DFT results

Within GGA-PBEsol, a (1 0 1)-oriented surface of Sc3Pd2 (space group P4/mmm) (12.8 Å thick) is found to have a surface energy σ of 1.63 J/m². The (110) surface of MoCu4 (space group I4/mmm) (3.6 Å film) was studied in HSE, where its theoretical VBM–CBM gap equals 0.00 eV. A (11-20)-oriented surface of HgZn3S4 (space group P3m1) (3.9 Å thick) was studied in HISS, where its theoretical minimum direct band gap equals 3.821 eV. Within GGA-PBEsol, Hf2S2TeSe (space group Imm2) is found to have a theoretical VBM–CBM gap of 0.00 eV. Ir3Rh2Cu2 (space group Imm2) was studied in GGA-PBEsol, where its theoretical VBM–CBM gap equals 0.00 eV. A (1 0 0)-oriented surface of Ca6ZnAl (space group I4/mmm) (10.5 Å thick) was studied in PET-OMat-S (machine-learned potential), where its surface energy σ equals 0.46 J/m². A substitutional Si impurity at the P site in GaAlPAs (space group P3m1) (1 in every 9 substituted) was studied in PBEsol+D3 (remark: doubtful: it includes the strain energy of another functional's geometry), where its ΔE_sub equals 2.10 eV. Within GGA-PBEsol, the (100) surface of UPS (space group P4/nmm) (9.3 Å film) is found to have a theoretical VBM–CBM gap of 0.00 eV. As measured, bulk UPS (P4/nmm) has a band gap of 0 eV (a metal, no gap). A substitutional Hf impurity at the Zr site in gamma-ZrH (space group P4_2/mmc) (25% Hf doping) was studied in WC, where its density of states within about 0.4 eV of the Fermi energy equals 0.533 states/eV per atom. Within r²SCAN, a neutral As vacancy defect in Cu3AsTe4 (space group I-42m) (32-atom supercell, referenced to the pure elements) is found to have an E_form of 1.20 eV. Within r2SCAN+D3(BJ)-ATM, a neutral Sr vacancy in Sr2MgPoO6 (space group C2/m) (30-atom cell, from the pure elements) is found to have an E_form of 10.46 eV. A (1 1 0)-oriented surface of B2 ThSb (10.8 Å thick) was studied in PET-MAD-S 1.6 (machine-learned potential), where its surface energy σ equals 0.75 J/m².